DFT results

Compound	Symmetry	Case	Functional	Remark	Result	experiment
Mo₆SnPt	Pm3̄	-	DFT-r2SCAN	-	density 11.52 g/cm³; mean distance to the nearest neighbour 2.591 Å; lattice constant a 5.042 Å; mean distance from Sn to its 12 nearest neighbours 2.820 Å; mean distance from Pt to its 12 nearest neighbours 2.817 Å	-
H₂SO₄	C2/c	-	rVV10	-	lowest optical phonon at the zone centre (negative if imaginary) 51.99 cm⁻¹	-
SnCSi	Imm2	-1.2% isotropic strain within the (001) plane	DFT-r2SCAN	without LO-TO splitting	highest zone-center phonon frequency 625 cm⁻¹	-
CaSn₂Te₃	P3̄m1	-	MACE-MPA-0 (machine-learned potential)	-	volume 33 Å³ per atom	-
CaLa₂Cu	P4/mmm	-	DFT-PBEsol	-	lowest optical phonon at the zone centre (negative if imaginary) 60.93 cm⁻¹	-
hexagonal YSi₂	-	-	HISS	-	calculated band gap 0.0 eV	YSi2 (phase not stated): band gap = 0 eV (metallic, no gap)
RbIO₃	R3c	-	DFT-r2SCAN	-	highest zone-centre vibration of the computed cell 794.4 cm⁻¹	-
Hf₂TiAg	P4/mmm	-	PET-MAD-S 1.6 (machine-learned potential)	without LO-TO splitting	highest zone-center phonon frequency 215 cm⁻¹	-
AuGaI₄	I4̄	same cell size and shape as AgGaI₄	WC	-	calculated band gap 1.9 eV	-
FeVO₄	F222	-	rev-vdW-DF2	-	net magnetic moment 0.0 μB per atom	-
NbRh3	Pm-3m	-3% biaxial strain in the (111) plane, other dimensions held	DFT-PBEsol	-	density of states within about 0.2 eV of the Fermi level 0.503 states/eV per atom; mean Fermi velocity 5.729 10⁵ m/s; energy relative to the unstrained cell 61.80 meV/atom; mean in-plane stress, positive in tension -25.27 GPa	-
NiTe	R3m	-	DFT-PBEsol	-	lowest optical phonon at the zone centre (negative if imaginary) 101.5 cm⁻¹	-
Ga4Al3N5As2	Cm	-	DFT-r2SCAN	-	volume 14 Å³ per atom	-
Y₂PSb	P4/mmm	-	DFT-HSE06	-	density of states within about 0.2 eV of the Fermi level 0.062 states/eV per atom	-
NaRhSe₂	R3̄m	-	PET-MAD-S 1.6 (machine-learned potential)	without LO-TO splitting	highest zone-center phonon frequency 221 cm⁻¹	-
MgCd5S2Te4	P3m1	at 1.5 GPa	DFT-PBEsol	-	volume 30 Å³ per atom	-
Ca₂PtPd	Fm3̄m	-	HSEsol	-	calculated band gap 0.0 eV	-
BeHg₄Se₅	I4̄	-	MS1	-	volume 26 Å³ per atom	-
Ru₅Ni	P6̄m2	uniaxial strain ε = +2.4% along [11̄00]	DFT-HSE06	-	density of states within about 0.2 eV of the Fermi level 0.674 states/eV per atom; energy relative to the unstrained cell 10.63 meV/atom; uniaxial stress, positive in tension 11.08 GPa	-
Cd₃Pt₄Cu	I4/mmm	-	DFT-HSE06	-	lowest optical phonon at the zone centre (negative if imaginary) 72.73 cm⁻¹	-
LiNa₃I₄	I4̄2m	-	DFT (LDA)	doubtful: it includes the strain energy of another functional's geometry	formation energy -1.4 eV per atom	-
corundum-type Ti₂O₃	-	-	DFT-r2SCAN	-	volume 10 Å³ per atom	volume = 10.44 Å³/atom (diffraction)
HfRu₂Si₂	I4/mmm	-	DFT (LDA)	doubtful: it includes the strain energy of another functional's geometry	formation energy -0.7 eV per atom	-
Z-phase TaCrN	-	-	DFT-PBEsol	-	volume 11 Å³ per atom	-